| Compound | Symmetry | Case | Functional | Remark | Result | expt. |
|---|---|---|---|---|---|---|
| Cd4HgS3Se2 | Imm2, No. 44 | - | PBEsol | without LO-TO splitting | highest zone-center phonon frequency 283 cm⁻¹ | - |
| TiSi3C4 | Pmm2 | - | r2SCAN+rVV10 | - | volume 11.0 Å³ per atom | - |
| In6NP2As3 | P3m1, No. 156 | (0001) plane strained biaxially by -2% | PBEsol | without LO-TO splitting | highest zone-center phonon frequency 493 cm⁻¹ | - |
| Li2O | Fm-3m | +1.5% uniaxial strain along [001] | PBEsol | without LO-TO splitting | highest zone-center phonon frequency 536 cm⁻¹ | unstrained Li2O (antifluorite, Fm-3m): highest zone-centre phonon = 520 cm⁻¹ (powder, Raman spectroscopy) |
| zircon LuVO4 | - | +2.4% uniaxial strain parallel to [001] | vdW-DF-cx | - | calculated band gap 2.86 eV | LuVO4 (I41/amd): optical gap = 3.76 eV (at an unstated temperature, by optical absorption, on a single crystal) |
| ZnMoN2 | P6_3/mmc, No. 194 | - | SOGGA11 | - | mean electron effective mass 0.56 electron masses | - |
| ordered Mg0.8Zn0.2Se | R3m, No. 160 | 3 GPa | HSE06 | - | calculated band gap 3.21 eV | - |
| LaPt2Au | P4/mmm | - | PET-OMAD-S (machine-learned potential) | without LO-TO splitting | highest zone-center phonon frequency 136 cm⁻¹ | - |